Computed values

- Cs3Na2Ni2F12 [Cm, #8]: r2SCAN+U E_form -2.47 eV atom⁻¹
- magnesium tin nitride (MgSnN2) [P4/mmm, #123]: r²SCAN atomic volume 11.0 Å^3/atom
- YMn2O5 [Pbam, #55]: r2SCAN+U computed electronic band gap 1.76 eV [measured: optical gap 1.21 eV]
- Sr2Cr3NiAs4 [C2/m, #12]: r²SCAN E_form -0.69 eV atom⁻¹
- AgHgSbSeS2 [Cmc21]: r2SCAN+rVV10 net magnetization 0.00 Bohr magnetons per atom
- KGaSe2 [I-42d, #122]: r2SCAN+rVV10 E_form -1.08 eV atom⁻¹
- Zn(BF4)2 [P-3]: r2SCAN+rVV10 rigidity modulus 17 GPa, tensile modulus 42 GPa
- AgNiO2 [P21/c]: r2SCAN+U atomic volume 11.4 Å^3/atom [measured: AgNiO2 (R-3m): volume 11.45 Å³/atom (diffraction)]
- ErIr4B4 [P2/c]: PBE E_form -0.54 eV atom⁻¹
- CuCrF6 [R-3], start: HSE06: G₀W₀@HSE06 HSE06+G0W0 band gap 2.20 eV, smallest direct QP gap between same-spin bands from one-shot GW on HSE06 2.20 eV, exchange splitting of the conduction band minimum from G0W0 on top of HSE06 4.31 eV, exchange splitting of the valence band maximum from G0W0 on top of HSE06 2.73 eV
- LiRhSi2O6 [C2/c]: r2SCAN+rVV10 E_form -2.41 eV atom⁻¹
- Ni3Pt4O8 [P-1, #2]: r2SCAN+U E_form -0.78 eV atom⁻¹
- barium plutonate (BaPuO3) [Pnma, #62]: r²SCAN atomic volume 16.9 Å^3/atom [measured: volume 16.84 Å³/atom (diffraction)]
- Cs4Pb9 [I4mm, #107]: r2SCAN with spin-orbit coupling r²SCAN-calculated overall uniaxial share of spin polarisation at the conduction band edge 50 %, ΔE_valley (VBM, r2SCAN) 0.000 meV
- CsLi2Bi [Pmmn, #59]: r2SCAN+rVV10 atomic volume 33.0 Å^3/atom
- EuOs3Si3 [I4/mmm]: r²SCAN net magnetization 0.93 Bohr magnetons per atom
- Lu3MoO6(BO3) [P63, #173]: r²SCAN atomic volume 11.5 Å^3/atom
- YBeC [P63/mmc, #194]: r²SCAN net magnetization 0.00 Bohr magnetons per atom
- NaAlCrF6 [Pc, #7]: PBEsol atomic volume 11.8 Å^3/atom
- CsIrS2 [R-3m, #166], start: r²SCAN: GW (G₀W₀@r2SCAN) computed electronic band gap 2.09 eV
- aluminium oxyhydroxide (AlO(OH)) [Cmc21, #36]: r2SCAN+D4 crystallographic density D_x 3.15 g/cm^3, energy relative to competing phases 12 meV atom⁻¹ [measured: AlO(OH) (diaspore, α, Pnma): density 3400 kg/m³ (298 K)]
- Hf2CoAs [P21/m]: r²SCAN E_form -0.76 eV atom⁻¹
- cubic stannic oxide [Pa-3, #205]: PBE rigidity modulus 99 GPa, tensile modulus 253 GPa [measured: SnO2 (P42/mnm): Young's modulus 263 GPa (298 K); SnO2 (rutile, P42/mnm): shear modulus 101.8 GPa]
- MgFeMo2O8 [P2, #3]: r2SCAN+U atomic volume 11.0 Å^3/atom
- CeMn2Ge2N [P4/mmm]: r²SCAN E_form -0.67 eV atom⁻¹
- cobalt dioxide (CoO2) [Pa-3, #205]: r2SCAN+U E_form -0.83 eV atom⁻¹
- K2HgSn [Cmcm, #63]: r²SCAN E_form -0.33 eV atom⁻¹
- Sc3SBr7 [P3m1, #156]: G₀W₀@r2SCAN computed difference between the direct and fundamental G0W0 band gaps without excitonic effects 0.02 eV
- PNH3Br3 [C2/m, #12]: r2SCAN+D4 computed electronic band gap 2.08 eV
- SrZnOSe [P63mc]: r²SCAN crystallographic density D_x 4.98 g/cm^3, energy relative to competing phases 0 meV atom⁻¹, cohesion energy 4.16 eV atom⁻¹
- CrVI2Br2 [C2/c, #15]: r2SCAN+U+rVV10 crystallographic density D_x 4.85 g/cm^3, energy relative to competing phases 26 meV atom⁻¹
- K7Mn2O6Br3 [Cm, #8]: r²SCAN atomic volume 27.5 Å^3/atom